| crystal | space group | case | functional | mean atomic volume [Å^3/atom] | expt. |
|---|---|---|---|---|---|
| CeFeGe3 | I4mm | -2% uniaxial strain along [001] | CHGNet 0.3.0 (machine-learned potential) | 18.1 | - |
| Al₃GaP₂As₂ | Amm2 | - | GGA-PBEsol | 21.6 | - |
| Mo₃S₃Se₂Te | P3m1 | [11̄00] axis strained uniaxially by -0.8% | r2SCAN+D3(BJ) | 19.8 | - |
| Hf₄Mg₂CN | P3̄m1 | - | SCAN | 17.4 | - |
| chalcopyrite copper thiogallate | I4̄2d | - | GGA-PBEsol | 18.3 | volume 18.75 Å³/atom (diffraction) |
| AtCl₃ | Cmc2₁ | - | PET-MAD-S 1.6+D3(BJ) (machine-learned potential) | 30.6 | - |
| M-yttrium orthotantalate | C2/c | - | r2SCAN+SOC | 12.3 | YTaO4 (P2/c): volume 12.22 Å³/atom (diffraction) |
| ZnIr₂Hf | Fm3̄m | - | LDA | 14.8 | - |
| AgK₂SbO₄ | I4̄ | biaxial ε∥ = +2%, (001) plane | GGA-PBEsol | 18.3 | - |
| Sn₂CuAu₂Ni | Immm | - | GGA-PBEsol | 17.3 | - |
| Ga₂InAgLa | Imm2 | - | r2SCAN+SOC | 22.2 | - |
| NiGaF6 | R-3 | - | CHGNet 0.3.0 (machine-learned potential) | 12.4 | - |
| CaSc2ZrO6 | R3 | at 5 GPa | GGA-PBEsol | 12.0 | - |
| cadmium thioindate | I4̄2m | - | TM | 25.0 | CdIn2S4 (Fd-3m): volume 22.48 Å³/atom (diffraction) |
| GaAlBaPo₄ | I222 | - | PET-MAD-S 1.6+D3(BJ) (machine-learned potential) | 37.3 | - |
| Zr2W2C3 | Imm2 | - | GGA-PBEsol | 12.6 | - |